scandium niobate (P-4m2, #115) was studied in DFT (PBE), where its calculated smallest direct gap equals 2.155 eV. In experiments on ScNbO4 (P2/c), the optical gap is 4.8 eV (from a fit with excitons, not a Tauc plot, at room temperature, by diffuse reflectance, on a powder).

Within DFT (PBEsol), ordered Mg0.6Zn0.4S (Immm, #71) (-3% [010] uniaxial strain, lateral dimensions fixed) is found to have a calculated smallest direct gap of 1.165 eV.

SnZnO2 (Pm) was studied in r2SCAN+D3(BJ), where its calculated smallest direct gap equals 0.882 eV.

hafnium oxide (P4_2/nmc, #137) (shear strain of +3% between the [100] and [001] directions) was studied in AM05, where its calculated smallest direct gap equals 4.738 eV. In the lab, unstrained HfO2 (monoclinic, P21/c) shows a smallest direct gap of 5.61 eV (powder, 300 K, diffuse reflectance).

ordered WS0.75Se1.25 (P3m1, #156) ((0001) plane strained biaxially by +3%) was studied in rev-vdW-DF2, where its calculated smallest direct gap equals 0.918 eV.

Within HSE06@PBE, a 2D sheet of ordered InTe0.5Se0.5 (-1% in-plane biaxial strain) is found to have a calculated smallest direct gap of 1.696 eV.

Cs2PdF6 (Fm-3m) (-1% uniaxial strain along [111]) was studied in HSE06@PBE, where its calculated smallest direct gap equals 4.585 eV.

ordered Ga0.75Al0.25N (P-43m, #215) ((110) plane strained biaxially by +3%) was studied in RPBE, where its calculated smallest direct gap equals 2.049 eV. As measured, Ga0.75Al0.25N (alloy, P63mc) has a band gap of 3.95 eV (film, 106 nm, 300 K, spectroscopic ellipsometry).

Within optB88-vdW, Y2GaAlN4 (Pmm2, #25) is found to have a calculated smallest direct gap of 1.237 eV.

Within DFT (PBE), Ba2ZrPbO6 (P4/mmm, #123) is found to have a calculated smallest direct gap of 0.761 eV.

W2Mo2Se3Te5 (P3m1, #156) was studied in HSE06 hybrid DFT, where its calculated smallest direct gap equals 1.020 eV.

Within HSE03, magnesium sulfide (F-43m, #216) is found to have a calculated smallest direct gap of 4.305 eV.

TaNbO5 (Pm, #6) was studied in HSE06 hybrid DFT, where its calculated smallest direct gap equals 3.786 eV.

thallium lead iodide (Cmcm, #63) was studied in TPSS, where its calculated smallest direct gap equals 2.270 eV. In experiments on it, the band gap is 2.3 eV.

K5AgTe3 (P-62m, #189) was studied in HSE06@PBE, where its calculated smallest direct gap equals 1.889 eV.

CaGa2As2 (R-3m) was studied in r2SCAN meta-GGA, where its calculated smallest direct gap equals 0.230 eV.